Calculations on Ta<sub>2</sub>LaYO<sub>8</sub> (space group C2, monoclinic) with DFT (PBE) yield a heat of formation of -3.26 eV/atom. Calculations on Sr<sub>5</sub>As<sub>3</sub>H (space group P6<sub>3</sub>/mcm, hexagonal) with PET-OMAD-S (machine-learned potential) yield a heat of formation of -1.08 eV/atom. Calculations on CdInLi<sub>2</sub> (space group Fm-3m, cubic) (pressure: 2 GPa) with DFT (LDA) yield a bulk modulus of 56 GPa. Calculations on Al<sub>2</sub>YSc<sub>3</sub>N<sub>6</sub> (space group Pmm2, orthorhombic) with DFT (r2SCAN) yield an atomic volume of 11.1 Å3/atom. With DFT (PBE), we obtain for Fe<sub>2</sub>LaGe<sub>2</sub> (space group I4/mmm, tetragonal) a product of resistivity and electron mean free path along the c direction of 9.254 10⁻¹⁶ Ω m². With DFT (PBE), we obtain for rock salt RbBr (space group Fm-3m, cubic) (+2% biaxial strain in (001), no Poisson relaxation) a hole eff. mass (directional harmonic avg.) of 1.472 m_0. With PET-OMat-S (machine-learned potential), we obtain for Ge<sub>5</sub>C<sub>3</sub> (space group P-43m, cubic) (+1% [001] uniaxial strain) a lowest optical phonon frequency at Γ (imaginary shown as negative) of 137.0 cm-1. Calculations on hexagonal MoP with DFT (PBE) yield a near-Fermi-level density of states (DOS, window half-width ≈ 0.2 eV) of 0.405 states/eV per atom, an average electron speed at the Fermi level of 6.009 10⁵ m/s, a directionally averaged bare plasma frequency of 5.393 eV, a Drude plasma frequency for light polarized in the basal plane of 5.093 eV, a Drude ħω_p (c-axis component) of 5.948 eV and a direction-averaged ρλ of 11.23 10⁻¹⁶ Ω m². Calculations on L10-ordered GaMn (FM spin arrangement) with DFT (PBEsol) yield a magnetic moment of 1.20 μB per atom. Calculations on PtP<sub>2</sub> (space group C2/c, monoclinic) with TASK (remark: doubtful: the k-points may have missed a band edge, or a crossing of bands) yield a calculated direct band gap of 0.595 eV. Calculations on TiZr<sub>2</sub>Pb<sub>3</sub>O<sub>9</sub> (space group Pm, monoclinic) ((010) plane strained biaxially by +0.8%) with DFT (PBEsol) yield an atomic volume of 14.0 Å3/atom. With r2SCAN+D3(BJ), we obtain for Sn<sub>3</sub>CuO<sub>4</sub> (space group Fmm2, orthorhombic) (remark: doubtful) an electron band mass of 1.63 m_0. With DFT (LDA), we obtain for Sn<sub>2</sub>S<sub>2</sub>SeTe (space group P3m1, trigonal) a near-Fermi-level density of states (DOS, window half-width ≈ 0.2 eV) of 0.246 states/eV per atom. With PET-OMat-S (machine-learned potential), we obtain for pyrite-type RuS2 (space group Pa-3) a bulk modulus of 163 GPa. Calculations on Li2SrTa2O7 (space group I4/mmm) with DFT (r2SCAN) yield a heat of formation of -3.08 eV/atom. With DFT (r2SCAN), we obtain for Ga<sub>3</sub>ScC<sub>3</sub> (space group P-6m2, hexagonal) a near-Fermi-level density of states (DOS, window half-width ≈ 0.2 eV) of 0.547 states/eV per atom. Calculations on V<sub>2</sub>Te<sub>3</sub> (space group R-3, rhombohedral) with hybrid DFT (HSE06) yield a largest on-site spin moment of 2.413 Bohr magnetons. Calculations on NaCl-type MgTe with MACE-MPA-0 (machine-learned potential) yield an atomic volume of 26.8 Å3/atom. As measured, MgTe (P63mc) has a volume of 33.00 Å³/atom (diffraction). With SCAN, we obtain for NbTiN<sub>2</sub> (space group Imma, orthorhombic) (fixed ZrNbN<sub>2</sub> cell) a calculated band-gap energy of 0.00 eV. With DFT (r2SCAN), we obtain for Ruddlesden-Popper MnSr<sub>2</sub>O<sub>4</sub> (-2% [110] uniaxial strain) an a-axis lattice constant of 3.757 Å, a cell parameter along the c axis of 12.58 Å, a mass density of 5.503 g/cc, a mean NN distance of 2.082 Å, a shortest O–X distance (X in the first shell) of 1.879 Å and a largest O–ligand distance in the first coordination shell of 1.952 Å. As measured, unstrained MnSr2O4 (β, K2NiF4 type, I4/mmm) has a = 3.787, c = 12.496 Å (data taken at 300 and 4.2 K, neutron powder diffraction). Calculations on Cd<sub>2</sub>Si<sub>2</sub>As<sub>3</sub>I<sub>3</sub> (space group Cm, monoclinic) with DFT (r2SCAN) (remark: doubtful: it includes the strain energy of another functional's geometry) yield a heat of formation of -0.15 eV/atom. Calculations on Al<sub>4</sub>SeS<sub>3</sub> (space group P-6m2, hexagonal) with PBE+D3(BJ) yield a relative energy E<sub>rel</sub> (reference: P3m1 ordering) of -0.005 meV/atom and a hole eff. mass (directional harmonic avg.) of 0.572 m_0. With SevenNet-0 (machine-learned potential), we obtain for Cu<sub>3</sub>Ir (space group R-3m, rhombohedral) a heat of formation of 0.09 eV/atom. Calculations on PbGa (space group R-3m, rhombohedral) with PET-OMAD-S (machine-learned potential) yield an atomic volume of 25.1 Å3/atom. With DFT (PBE), we obtain for LiAuTe (space group Fddd) (-3% uniaxial strain along [010]) an atomic volume of 26.8 Å3/atom. Calculations on NiHfO3 (space group R-3) with DFT (r2SCAN) yield a largest on-site spin moment of 1.681 Bohr magnetons. With DFT (PBE), we obtain for cristobalite-type GeO<sub>2</sub> (space group P4<sub>1</sub>2<sub>1</sub>2, tetragonal) a hole eff. mass (directional harmonic avg.) of 2.946 m_0, a modulus of rigidity (Hill average) of 23.71 GPa, a Hill Young's modulus E<sub>H</sub> of 48.62 GPa, an elastic modulus C<sub>11</sub> of 44.34 GPa, an elastic modulus C<sub>12</sub> of -0.19 GPa and an elastic modulus C<sub>13</sub> of 7.30 GPa. Experimentally, GeO2 (amorphous) has a Young's modulus of 43 GPa. Experimentally, GeO2 (amorphous, vitreous) has a shear modulus of 18.9 GPa (77 K). Calculations on Mg2TiGeO6 (space group R3) with vdW-DF-cx yield a hole eff. mass (directional harmonic avg.) of 1.610 m_0. Calculations on SnCd<sub>2</sub>GeAs<sub>4</sub> (space group Aem2, orthorhombic) with hybrid DFT (HSE06) yield a calculated band-gap energy of 0.00 eV. With AM05, we obtain for cubic TiBaO<sub>3</sub> (space group Pm-3m, cubic) (remark: doubtful) a hole eff. mass (directional harmonic avg.) of 1.095 m_0. Calculations on GdSrSi<sub>4</sub>N<sub>7</sub> (space group P6<sub>3</sub>mc, hexagonal) with PBE+U yield a largest on-site spin moment of 6.840 Bohr magnetons. Calculations on MoWO<sub>6</sub> (space group P2<sub>1</sub>, monoclinic) ((001) plane strained biaxially by +1%) with SevenNet-0 (machine-learned potential) (remark: doubtful) yield an atomic volume of 14.7 Å3/atom.